First-principles data

| Compound | Space group | System | Method | Formation energy [eV/atom] | observed |
|---|---|---|---|---|---|
| orthorhombic CoNi2Be4B3 | Cmc2_1 | - | PBE | -0.22 | - |
| monoclinic ThN2 | C2/c | - | r2SCAN | -1.27 | - |
| hexagonal Mo(OH)3 | P-6 | - | r²SCAN+rVV10 | -1.24 | - |
| NaIrGe3 | I4mm | - | r2SCAN | -0.16 | - |
| cubic Mn2SiN4 | Fd-3m | - | r2SCAN | -0.73 | - |
| rhombohedral NiVCl6 | R-3 | - | r²SCAN+U | -1.05 | - |
| trigonal FeNbSe2 | P3m1 | - | r²SCAN+rVV10 | -0.53 | - |
| NdAgPb | P63mc | - | PBE | -0.46 | - |
| rhombohedral Li5DyS4 | R-3m | - | r2SCAN | -1.72 | - |
| monoclinic SrBiMn2O6 | P2_1/m | - | r²SCAN+U | -2.11 | - |
| orthorhombic HfTi2N3Cl3 | Aea2 | spin-unpolarized | r²SCAN+rVV10 | -1.96 | - |
| orthorhombic Ho3Al11 | Immm | - | PBE | -0.32 | - |
| monoclinic Li7VF9 | Cm | - | r²SCAN+U | -3.10 | - |
| tetragonal ZrO2 | P4/n | - | r²SCAN+rVV10 | -3.77 | ZrO2 (P21/c): formation enthalpy = -1101 kJ/mol (at 298.15 K) |
| orthorhombic MnNiAs | Pnma | - | r2SCAN | -0.40 | - |
| tetragonal Ba3Nb4O13 | I4/mmm | spin-unpolarized | r2SCAN | -3.05 | - |